[revPBE] BaV6O11 (P63/mmc): lattice parameter a = 5.865 angstrom, cell parameter along the c axis = 13.430 angstrom
[HSEsol] olivine lithium magnesium phosphate: atomic volume = 9.8 Å³/atom; vs experiment: volume = 10.05 Å³/atom (diffraction)
[DFT-PBE] B2 LuIr (Pm-3m): lattice parameter a = 3.364 angstrom; vs experiment: a = 3.332 Å (CsCl type)
[PBE0] sulvanite Cu3VS4 (P-43m): calculated minimum direct band gap = 3.12 eV
[SCAN] 2H-gallium(II) sulfide: calculated minimum direct band gap = 2.25 eV; vs experiment: smallest direct gap = 2.8 eV (298 K, approximate one-photon absorption edge)
[rVV10] Ta (Im-3m): bulk modulus = 196 GPa; vs experiment: bulk modulus = 196.3 GPa (bcc, polycrystal, 298 K)
[PBE0] rhombohedral bismuth telluride (R3̄m, #166), r2SCAN+rVV10 optimized structure: calculated minimum direct band gap = 1.38 eV; vs experiment: smallest direct gap = 0.18 eV
[HSEsol] K₂Ce(PO₄)₂ (I4₁/amd, #141): lattice parameter a = 6.780 angstrom, cell parameter along the c axis = 17.608 angstrom; vs experiment: a = 7.032, c = 16.68 Å (diffraction)
[HLE17] kamiokite (Fe₂Mo₃O₈), lattice parameters and atomic positions from r2SCAN+U: calculated VBM–CBM gap = 0.59 eV; vs experiment: optical gap = 1.0 eV (taken as a direct gap, at room temperature, from a Tauc plot of absorption, on a single crystal)
[RPBE] rutile tin dioxide: atomic volume = 12.9 Å³/atom; vs experiment: volume = 11.92 Å³/atom (diffraction)
[PBE0] crocoite (lead chromate): bulk modulus = 32 GPa; vs experiment: bulk modulus = 57 GPa (powder, 295 K, X-ray diffraction in a diamond cell)
[vdW-DF-cx] L21 Rh₂CuSn: atomic volume = 14.5 Å³/atom; vs experiment: volume = 14.51 Å³/atom (diffraction)
[vdW-DF-cx] potassium telluride (Fm3̄m, #225): atomic volume = 45.0 Å³/atom; vs experiment: volume = 46.50 Å³/atom (diffraction)
[DFT-r2SCAN] NaCl-type thorium monosulfide: lattice parameter a = 5.724 angstrom; vs experiment: a = 5.671 Å (diffraction)
[DFT-PBEsol] rock-salt ytterbium monosulfide (remark: the same as without the splitting, since it is a metal in PBEsol): highest Γ-point phonon frequency including LO-TO splitting = 241 1/cm; vs experiment: zone-centre LO phonon = 276 cm⁻¹ (77 K, IR)
[PBE0] rock-salt rubidium fluoride (Fm3̄m, #225): calculated minimum direct band gap = 8.41 eV; vs experiment: band gap = 10.3 eV
[DFT-PBE] NbCo₃ (P6₃mc, #186): lattice parameter a = 4.709 angstrom, cell parameter along the c axis = 15.452 angstrom
[PET-OMATPES (a learned potential that was trained on r2SCAN), at its own relaxed structure and not DFT's] cooperite (platinum(II) sulfide): E_form = -0.54 eV per atom; vs experiment: formation enthalpy = -81.6 kJ/mol, or -0.423 eV/atom (cooperite)
[r2SCAN0] Tl₂TeI₆ (P2₁/c, #14), r2SCAN+rVV10 optimized structure: calculated VBM–CBM gap = 2.80 eV; vs experiment: optical gap = 1.47 eV (optical)
[AM05] CsBi₃Se₅ (Pnma, #62): E_form = -0.58 eV per atom
[PBE+U] DyFeO3 (Pnma): electronic part of the relative permittivity (ε_el) = 6.29
[LAK] CsCl-type cobalt aluminide: atomic volume = 12.0 Å³/atom
[optB86b-vdW] potassium hydride (Fm3̄m, #225): lattice parameter a = 5.617 angstrom; vs experiment: a = 5.71 Å (powder, 300 K)
[vdW-DF-cx] CsHoZnTe₃ (Cmcm, #63) (remark: 4f levels left out): calculated VBM–CBM gap = 1.28 eV; vs experiment: band gap = 2.12 eV (approximate value)
[G₀W₀@r2SCAN] Tl₃TaS₄ (I4̄3m, #217), r2SCAN+rVV10 optimized structure: calculated minimum direct band gap = 3.67 eV; vs experiment: optical gap = 2.6 eV (optical transmittance edge)
[r2SCANh] rock-salt manganese(II) oxide (Fm3̄m, #225), lattice parameters and atomic positions from r2SCAN+U: calculated VBM–CBM gap = 2.67 eV; vs experiment: band gap = 3.6 eV (298 K)
[r2SCANh] α-arsenic telluride: calculated minimum direct band gap = 0.96 eV; vs experiment: band gap = 1.0 eV (monoclinic, 0 K)
[rVV10] Na₂In₂SiS₆ (Cc, #9): calculated minimum direct band gap = 1.98 eV; vs experiment: band gap = 3.27 eV (monoclinic)
[MS2] Li2Pt3B (P4332): E_form = -0.49 eV per atom
[HSEsol] alpha-Cd3P2 (P42/nmc): E_form = -0.10 eV per atom; vs experiment: formation enthalpy = -120 kJ/mol, or -0.24 eV/atom (298 K, thermochemical tables)
[BEEF-vdW] cobalt orthosilicate (Pnma, #62): calculated VBM–CBM gap = 0.34 eV
[G₀W₀@r2SCAN] Li₂In₂SiSe₆ (Cc, #9), r2SCAN+rVV10 optimized structure: calculated VBM–CBM gap = 3.01 eV; vs experiment: band gap = 2.54 eV (powder)